Computed values

MgZnO2 [P4/mmm], 1 + 1 superlattice | PET-OMat-S (machine-learned potential) | Tr(κ_L)/3 at 300 K: 12.19 W/m-K | 300 K lattice thermal conductivity (LTC) transverse to the c axis: 12.57 W/m-K | lattice thermal conductivity in the c direction at 300 K: 11.44 W/m-K | isotropic average of the lattice thermal conductivity tensor at 300 K in the absence of isotopic disorder: 12.46 W/m-K
alpha-boron, -1.5% uniaxial strain along [11-20] | PET-OMAD-S (machine-learned potential) | Tr(κ_L)/3 at 300 K: 118.4 W/m-K | 300 K lattice thermal conductivity (LTC) transverse to the c axis: 103.2 W/m-K | lattice thermal conductivity in the c direction at 300 K: 148.9 W/m-K | isotropic average of the lattice thermal conductivity tensor at 300 K in the absence of isotopic disorder: 142.4 W/m-K [experiment: unstrained B (phase not stated): thermal conductivity 27.6 W/(m K) (300 K); unstrained B (β-B, R-3m): thermal conductivity 27 W/(m K); unstrained B (β-rhombohedral, R-3m): thermal conductivity 27.4 W/(m K) (298 K)]
InGa2Sb3 [I-4m2], at 3 GPa | PET-MAD-S 1.6+D3(BJ) (machine-learned potential) | Tr(κ_L)/3 at 300 K: 12.59 W/m-K | 300 K lattice thermal conductivity (LTC) transverse to the c axis: 14.19 W/m-K | isotropic average of the lattice thermal conductivity tensor at 300 K in the absence of isotopic disorder: 12.72 W/m-K
Sn2Si3 [C2/m] | PET-OMat-S (machine-learned potential) | Tr(κ_L)/3 at 300 K: 19.38 W/m-K | isotropic average of the lattice thermal conductivity tensor at 300 K in the absence of isotopic disorder: 20.46 W/m-K
KZnP [P63/mmc] | r2SCAN (remark: doubtful: two programs disagree under PBEsol) | Tr(κ_L)/3 at 300 K: 7.151 W/m-K | 300 K lattice thermal conductivity (LTC) transverse to the c axis: 9.347 W/m-K | isotropic average of the lattice thermal conductivity tensor at 300 K in the absence of isotopic disorder: 7.542 W/m-K
BaSrAlTaO6 [F-43m] | PET-OMat-S (machine-learned potential) | Tr(κ_L)/3 at 300 K: 5.364 W/m-K | isotropic average of the lattice thermal conductivity tensor at 300 K in the absence of isotopic disorder: 5.375 W/m-K
Cd2HgZnSe4 [R3m] | PBEsol (remark: doubtful) | Tr(κ_L)/3 at 300 K: 1.741 W/m-K | lattice thermal conductivity in the c direction at 300 K: 1.036 W/m-K | isotropic average of the lattice thermal conductivity tensor at 300 K in the absence of isotopic disorder: 1.765 W/m-K
NaCl-type barium oxide | r2SCAN | Tr(κ_L)/3 at 300 K: 3.658 W/m-K | isotropic average of the lattice thermal conductivity tensor at 300 K in the absence of isotopic disorder: 3.663 W/m-K [experiment: thermal conductivity 3 W/(m K) (300 K, experimental value quoted from Landolt-Börnstein)]
CuIn2AsS2 [I-4m2] | r2SCAN (remark: doubtful) | Tr(κ_L)/3 at 300 K: 6.053 W/m-K | lattice thermal conductivity in the c direction at 300 K: 4.705 W/m-K | isotropic average of the lattice thermal conductivity tensor at 300 K in the absence of isotopic disorder: 6.065 W/m-K
NaBeAs [P4/nmm] | r2SCAN (remark: doubtful: two programs disagree under PBEsol) | Tr(κ_L)/3 at 300 K: 8.692 W/m-K | 300 K lattice thermal conductivity (LTC) transverse to the c axis: 11.25 W/m-K | lattice thermal conductivity in the c direction at 300 K: 3.571 W/m-K | isotropic average of the lattice thermal conductivity tensor at 300 K in the absence of isotopic disorder: 8.692 W/m-K
1T-tin diselenide | r²SCAN+D3(BJ) (remark: doubtful: two programs disagree under rVV10) | Tr(κ_L)/3 at 300 K: 6.945 W/m-K | lattice thermal conductivity in the c direction at 300 K: 1.311 W/m-K | isotropic average of the lattice thermal conductivity tensor at 300 K in the absence of isotopic disorder: 7.077 W/m-K [experiment: thermal conductivity 0.9 W/(m K) (single crystal, along c, 300 K, laser flash)]
CsNaMg2Sb2 [P4mm] | r2SCAN | Tr(κ_L)/3 at 300 K: 1.528 W/m-K | 300 K lattice thermal conductivity (LTC) transverse to the c axis: 2.080 W/m-K | lattice thermal conductivity in the c direction at 300 K: 0.424 W/m-K | isotropic average of the lattice thermal conductivity tensor at 300 K in the absence of isotopic disorder: 1.544 W/m-K
CdAs2 (cadmium diarsenide) [I4122] | PET-MAD-S 1.6 (machine-learned potential) | Tr(κ_L)/3 at 300 K: 3.109 W/m-K | 300 K lattice thermal conductivity (LTC) transverse to the c axis: 2.472 W/m-K | lattice thermal conductivity in the c direction at 300 K: 4.384 W/m-K | isotropic average of the lattice thermal conductivity tensor at 300 K in the absence of isotopic disorder: 3.128 W/m-K
r-BN [R3m] | r²SCAN+rVV10 (remark: doubtful: two programs disagree under rev-vdW-DF2) | Tr(κ_L)/3 at 300 K: 265.1 W/m-K | 300 K lattice thermal conductivity (LTC) transverse to the c axis: 392.6 W/m-K | lattice thermal conductivity in the c direction at 300 K: 10.26 W/m-K [experiment: BN (hexagonal (α-BN), P63/mmc): thermal conductivity 2.9 W/(m K) (along c); BN (hexagonal): thermal conductivity 0.62 W/(cm K) (in the basal plane, 293 K, pyrolytic (CVD), turbostratic); BN (phase not stated): thermal conductivity 60 W/(m K) (ceramic, 298 to 373 K)]
Mg4ZnO5 [R-3m] | r2SCAN | Tr(κ_L)/3 at 300 K: 14.39 W/m-K | 300 K lattice thermal conductivity (LTC) transverse to the c axis: 18.14 W/m-K | lattice thermal conductivity in the c direction at 300 K: 6.882 W/m-K | isotropic average of the lattice thermal conductivity tensor at 300 K in the absence of isotopic disorder: 15.20 W/m-K
zinc-blende GaSb [F-43m], +0.8% biaxial strain in the (111) plane | PET-OMat-S (machine-learned potential) | Tr(κ_L)/3 at 300 K: 23.80 W/m-K | 300 K lattice thermal conductivity (LTC) transverse to the c axis: 23.56 W/m-K | lattice thermal conductivity in the c direction at 300 K: 24.29 W/m-K | isotropic average of the lattice thermal conductivity tensor at 300 K in the absence of isotopic disorder: 24.29 W/m-K [experiment: unstrained GaSb (F-43m): thermal conductivity 40 W/(m K) (300 K); unstrained GaSb (zincblende, F-43m): thermal conductivity 0.33 W/(cm K)]
Ga2Al2PAs3 [Pmm2] | PET-MAD-S 1.6 (machine-learned potential) | Tr(κ_L)/3 at 300 K: 31.80 W/m-K | isotropic average of the lattice thermal conductivity tensor at 300 K in the absence of isotopic disorder: 32.34 W/m-K
GeSiC2 [P-4m2], +2.4% biaxial strain in the (001) plane | PET-OMAD-S (machine-learned potential) | Tr(κ_L)/3 at 300 K: 185.1 W/m-K | 300 K lattice thermal conductivity (LTC) transverse to the c axis: 198.6 W/m-K | lattice thermal conductivity in the c direction at 300 K: 158.2 W/m-K | isotropic average of the lattice thermal conductivity tensor at 300 K in the absence of isotopic disorder: 276.0 W/m-K
Al2SbAs [P-4m2], 2 + 2 superlattice | PBEsol | Tr(κ_L)/3 at 300 K: 25.99 W/m-K | 300 K lattice thermal conductivity (LTC) transverse to the c axis: 29.00 W/m-K | lattice thermal conductivity in the c direction at 300 K: 19.96 W/m-K | isotropic average of the lattice thermal conductivity tensor at 300 K in the absence of isotopic disorder: 26.27 W/m-K
corundum-type gallium oxide, +3% biaxial strain in the (10-10) plane | PET-OMAD-S (machine-learned potential) | Tr(κ_L)/3 at 300 K: 8.108 W/m-K | 300 K lattice thermal conductivity (LTC) transverse to the c axis: 7.381 W/m-K | lattice thermal conductivity in the c direction at 300 K: 9.562 W/m-K | isotropic average of the lattice thermal conductivity tensor at 300 K in the absence of isotopic disorder: 8.146 W/m-K [experiment: unstrained Ga2O3 (β, C2/m): thermal conductivity 21 W/(m K)]
BeZnSe2 [P3m1], -3% uniaxial strain along [0001] | PET-MAD-S 1.6 (machine-learned potential) | Tr(κ_L)/3 at 300 K: 23.36 W/m-K | 300 K lattice thermal conductivity (LTC) transverse to the c axis: 25.39 W/m-K | lattice thermal conductivity in the c direction at 300 K: 19.30 W/m-K | isotropic average of the lattice thermal conductivity tensor at 300 K in the absence of isotopic disorder: 25.68 W/m-K
Mg5CdO6 [Amm2] | PET-MAD-S 1.6+D3(BJ) (machine-learned potential) | Tr(κ_L)/3 at 300 K: 16.58 W/m-K | isotropic average of the lattice thermal conductivity tensor at 300 K in the absence of isotopic disorder: 17.02 W/m-K
GaAlAsSb [P3m1], at 4 GPa | r2SCAN | Tr(κ_L)/3 at 300 K: 35.22 W/m-K | 300 K lattice thermal conductivity (LTC) transverse to the c axis: 38.97 W/m-K | lattice thermal conductivity in the c direction at 300 K: 27.74 W/m-K | isotropic average of the lattice thermal conductivity tensor at 300 K in the absence of isotopic disorder: 36.06 W/m-K
Mg3ZnO4 [C2/m], +1.5% biaxial strain in the (100) plane | r2SCAN | Tr(κ_L)/3 at 300 K: 12.55 W/m-K | isotropic average of the lattice thermal conductivity tensor at 300 K in the absence of isotopic disorder: 12.95 W/m-K
2H-gallium arsenide, -0.5% biaxial strain in the (11-20) plane | PET-OMAD-S (machine-learned potential) | Tr(κ_L)/3 at 300 K: 27.85 W/m-K | 300 K lattice thermal conductivity (LTC) transverse to the c axis: 28.14 W/m-K | lattice thermal conductivity in the c direction at 300 K: 27.27 W/m-K | isotropic average of the lattice thermal conductivity tensor at 300 K in the absence of isotopic disorder: 28.27 W/m-K [experiment: unstrained GaAs (F-43m): thermal conductivity 0.46 W/(cm K) (high resistivity), thermal conductivity 46 W/(m K) (typical value), thermal conductivity 45 W/(m K) (300 K)]
ScAlN2 [R-3m] | PET-OMAD-S (machine-learned potential) | Tr(κ_L)/3 at 300 K: 23.83 W/m-K | 300 K lattice thermal conductivity (LTC) transverse to the c axis: 23.88 W/m-K | lattice thermal conductivity in the c direction at 300 K: 23.73 W/m-K | isotropic average of the lattice thermal conductivity tensor at 300 K in the absence of isotopic disorder: 23.83 W/m-K
HfZrO4 [I-4m2], at 10 GPa | PET-OMat-S (machine-learned potential) | Tr(κ_L)/3 at 300 K: 7.789 W/m-K | 300 K lattice thermal conductivity (LTC) transverse to the c axis: 9.947 W/m-K | lattice thermal conductivity in the c direction at 300 K: 3.472 W/m-K | isotropic average of the lattice thermal conductivity tensor at 300 K in the absence of isotopic disorder: 7.818 W/m-K
SrTa2O6 (strontium metatantalate) [C2/m] | PET-OMAD-S (machine-learned potential) | Tr(κ_L)/3 at 300 K: 6.556 W/m-K | isotropic average of the lattice thermal conductivity tensor at 300 K in the absence of isotopic disorder: 6.565 W/m-K
InAl2P3 [Imm2], at 1 GPa | PET-OMAD-S (machine-learned potential) | Tr(κ_L)/3 at 300 K: 26.66 W/m-K | isotropic average of the lattice thermal conductivity tensor at 300 K in the absence of isotopic disorder: 26.71 W/m-K
Al5P4As [I-4m2], at 3 GPa | PET-OMat-S (machine-learned potential) | Tr(κ_L)/3 at 300 K: 42.45 W/m-K | 300 K lattice thermal conductivity (LTC) transverse to the c axis: 50.00 W/m-K | isotropic average of the lattice thermal conductivity tensor at 300 K in the absence of isotopic disorder: 42.45 W/m-K
Al2CO (aluminum monoxycarbide) [I-42d], -1% uniaxial strain along [100] | PET-OMAD-S (machine-learned potential) | Tr(κ_L)/3 at 300 K: 41.63 W/m-K | 300 K lattice thermal conductivity (LTC) transverse to the c axis: 39.98 W/m-K | lattice thermal conductivity in the c direction at 300 K: 44.94 W/m-K | isotropic average of the lattice thermal conductivity tensor at 300 K in the absence of isotopic disorder: 41.70 W/m-K
InAl3P4 [Pmm2] | PET-OMAD-S+D3(BJ) (machine-learned potential) | Tr(κ_L)/3 at 300 K: 23.41 W/m-K | isotropic average of the lattice thermal conductivity tensor at 300 K in the absence of isotopic disorder: 23.45 W/m-K